Calculated properties

We ran r2SCAN on cobalt iron nitride (CoFeN) (P4mm, no. 99) and found that its volume is 9.8 Å^3/atom.

When AlNbCl8 (Cmcm) is calculated with r2SCAN+rVV10, the ρ is 2.52 g cm⁻³, the decomposition energy ΔE$_{d}$ (compound minus competing phases) is 20 meV/atom and the cohesive energy of the solid is 3.77 eV atom⁻¹.

We ran r2SCAN on AlLaO$_{6}$SrZr (R3, no. 146) and found that its ρ is 5.93 g cm⁻³, its decomposition energy ΔE$_{d}$ (compound minus competing phases) is 44 meV/atom and its cohesive energy of the solid is 6.77 eV atom⁻¹.

We ran HSE06+D3 on AsNa$_{7}$S$_{2}$ (Cmcm, no. 63) and found that its volume is 20.9 Å^3/atom.

When barium mercury telluride (BaHgTe$_{2}$) (Pa-3, no. 205) is calculated with r2SCAN+rVV10, the ρ is 6.28 g cm⁻³, the decomposition energy ΔE$_{d}$ (compound minus competing phases) is 46 meV/atom and the cohesive energy of the solid is 3.09 eV atom⁻¹.

We ran r2SCAN+rVV10 on CsS$_{6}$Se$_{8}$Sn$_{7}$ (P-3, no. 147) and found that its ρ is 3.83 g cm⁻³, its decomposition energy ΔE$_{d}$ (compound minus competing phases) is 41 meV/atom, its cohesive energy of the solid is 3.49 eV atom⁻¹ and its Fermi-level density of states is 0.24 per eV per atom.

We ran r2SCAN on titanium gold boride (Ti$_{3}$Au$_{2}$B$_{4}$) (P-3m1, no. 164) and found that its ΔH$_{f}$ is -0.83 eV atom⁻¹.

We ran r2SCAN on hexagonal ErGaO$_{3}$ and found that its ΔH$_{f}$ is -3.04 eV atom⁻¹.

We ran r2SCAN on Ta6NbVP8 (Cmm2) and found that its ΔH$_{f}$ is -1.00 eV atom⁻¹.

When Cu3Zn2TaO6 (C2/m) is calculated with r2SCAN, the volume is 11.9 Å^3/atom.

We ran r2SCAN on CsGe$_{10}$La$_{4}$Ni$_{9}$Zn (Cc, no. 9) and found that its elongation of the equilibrium crystal shape is 1.02, its equilibrium morphology flatness is 3.5, its area fraction of the dominant facet family in the Wulff shape is 64 %, its weighted surface energy of the Wulff shape is 0.62 J/m^2, its formation energy of a 5 nm nanoparticle is -0.470 eV atom⁻¹ and its sphericity (Wulff construction) is 0.70.

When Bi$_{31}$GdO$_{16}$Se$_{32}$ (P4mm, no. 99) is calculated with HSE06, the calculated energy band gap is 1.10 eV.

When CsSb$_{2}$Si$_{16}$W$_{10}$ (P4/mmm, no. 123) is calculated with a learned potential, on a structure that the potential relaxed and DFT didn't, the equilibrium volume V$_{0}$ from ML force field relaxation only (no DFT relaxation) is 16.23 Å^3/atom, the MLIP formation energy (MLIP-relaxed structure, no DFT relaxation) is -0.172 eV atom⁻¹ and the MLP-predicted formation energy with respect to competing phases for a structure relaxed by the MLP only, without DFT is 115 meV/atom.

We ran r2SCAN on Ti5MoSn3 (P63/mcm) and found that its ρ is 7.05 g cm⁻³, its decomposition energy ΔE$_{d}$ (compound minus competing phases) is 76 meV/atom, its cohesive energy of the solid is 4.62 eV atom⁻¹ and its Fermi-level density of states is 0.70 per eV per atom.

When copper monotelluride (R3m, no. 160) is calculated with r2SCAN+rVV10, the volume is 23.8 Å^3/atom. As measured, CuTe (Pmmn) has a volume of 22.45 Å³/atom (diffraction).

When interstitial H in CdAs2O6 (P63/mcm) is calculated with the study of a defect in DD-RSH-CAM (with r2SCAN+rVV10's lattice and size correction), the DD-RSH-CAM formation energy of H_i⁺ at the VBM referenced to H$_{2}$ gas is -3.77 eV.

We ran HSE06 on C$_{11}$F$_{24}$Ge (P1, no. 1) and found that its calculated energy band gap is 2.76 eV.

We ran r2SCAN+D4 on tantalum tungsten oxide (Ta$_{2}$W$_{2}$O$_{11}$) (R-3m, no. 166) and found that its ρ is 6.46 g cm⁻³ and its decomposition energy ΔE$_{d}$ (compound minus competing phases) is 44 meV/atom.

When barium calcium tin oxide (Ba$_{7}$Ca$_{8}$SnO$_{16}$) (Pmn2$_{1}$, no. 31) (compare: mixture) is calculated with PBEsol, the V$_{0}$ (PBEsol) is 17.20 Å^3/atom and the E$_{f}$ (PBEsol) is -2.690 eV atom⁻¹.

We ran r2SCAN+rVV10 on GeLa$_{3}$Te$_{2}$ (I4/mmm, no. 139) and found that its compression modulus is 59 GPa.

When nickel gallium silicide (NiGaSi) (R-3m, no. 166) is calculated with r2SCAN, the compression modulus is 148 GPa.

We ran r2SCAN+U on La7Cu16ZrO32 (P1) and found that its volume is 11.8 Å^3/atom.

We ran r2SCAN on bismuth rhenium oxide (BiReO$_{4}$) (C2/c, no. 15) and found that its volume is 13.3 Å^3/atom. In the lab, BiReO4 (Cmcm) shows a volume of 13.20 Å³/atom (diffraction).

When B$_{6}$MoO$_{12}$ (R-3, no. 148) is calculated with r2SCAN+rVV10, the volume is 10.8 Å^3/atom.

We ran r2SCAN on hafnium titanium silicide (Hf$_{3}$Ti$_{2}$Si$_{3}$) (P6$_{3}$/mcm, no. 193) and found that its ΔH$_{f}$ is -0.87 eV atom⁻¹.

We ran r2SCAN+rVV10 on ordered SnSe$_{0.5}$S$_{0.5}$ (P2$_{1}$/m, no. 11) and found that its ΔH$_{f}$ is -0.50 eV atom⁻¹.

We ran r2SCAN on Fe8GaGe2 (Immm) and found that its largest local moment is 2.65 μ_B, its saturation magnetisation μ_0M_s is 1.66 T, its Fermi-level spin polarization magnitude is 10 % and its magnetic energy difference ΔE = E$_{other}$ − E$_{FM}$ (lowest-energy other order) is 53 meV per magnetic atom.

We ran r2SCAN on rubidium tin phosphide (Rb$_{2}$SnP$_{2}$) (Ibam, no. 72) and found that its ΔH$_{f}$ is -0.48 eV atom⁻¹.

We ran BEEF-vdW on zinc platinum oxide (Zn$_{2}$PtO$_{4}$) (Cm, no. 8) and found that its magnetization M is 0.00 μB/atom.

When ordered Cs$_{0.5}$Li$_{0.5}$Ni$_{6}$SbO$_{9}$ (P-1, no. 2) is calculated with r2SCAN+U, the largest local moment is 1.67 μ_B, the saturation magnetisation μ_0M_s is 0.00 T and the magnetic energy difference ΔE = E$_{other}$ − E$_{FM}$ (lowest-energy other order) is -63 meV per magnetic atom.

We ran HSE06 on yttrium gallium titanium oxide (Y$_{3}$Ga$_{3}$Ti$_{2}$O$_{12}$) (Ia-3d, no. 230) and found that its calculated energy band gap is 2.15 eV.

We ran HSE06 on Ca2Ge7O16 (P-4b2) and found that its magnetization M is 0.00 μB/atom.